Simulation summary

a Pourbaix diagram (r2SCAN+U, with tabulated energies of ions and oxides) gives Sm2AlCrO6 (#14) (pH: 7) a Pourbaix decomposition energy at pH 7 and 0 V of 0.06 eV/atom, a mole fraction of constituent elements other than O and H leached or evolved as gas at 0 V, pH 7 of 50 % and a volume of oxygen-bearing solid decomposition products relative to the original volume at 0 V and pH 7 of 0.7.
r2SCAN+U gives Sr3Fe2O7 (I4/mmm) a density of 5.41 g/cm³ and a total DOS at the Fermi energy of 0.092 per eV per atom.
HSE06 gives rhombohedral perovskite LaGaO3 a net magnetization of 0.00 μB per atom.
HSE06+D3 predicts that Cs2CdGeSe4 (#121) has a calculated bandgap energy of 2.76 eV.